Computed values

orthorhombic NiGeAs (Cmcm); the learned potential PET-OMATPES, at its own relaxed structure and not DFT's; volume after relaxation with a machine learning potential 16.35 A^3/atom; formation energy from a machine learning potential at its own optimized geometries 0.064 eV/atom; energy relative to competing phases from a machine-learning potential at its own optimized geometries 295 meV/atom
triclinic Li2Co2P3O11 (P1); the learned potential PET-OMATPES, at its own relaxed structure and not DFT's; volume after relaxation with a machine learning potential 11.68 A^3/atom; formation energy from a machine learning potential at its own optimized geometries -2.128 eV/atom; energy relative to competing phases from a machine-learning potential at its own optimized geometries 41 meV/atom
monoclinic Co3B2O6 (C2/m); the learned potential PET-OMATPES, at its own relaxed structure and not DFT's; volume after relaxation with a machine learning potential 9.52 A^3/atom; formation energy from a machine learning potential at its own optimized geometries -1.698 eV/atom; energy relative to competing phases from a machine-learning potential at its own optimized geometries 128 meV/atom; vs measured: Co3B2O6 (Pnnm): volume = 9.49 Å³/atom (diffraction)
K4Ag6Hg2S7 (Fmm2); the learned potential PET-MAD, at its own relaxed structure and not DFT's; volume after relaxation with a machine learning potential 24.99 A^3/atom; formation energy from a machine learning potential at its own optimized geometries -0.553 eV/atom; energy relative to competing phases from a machine-learning potential at its own optimized geometries 67 meV/atom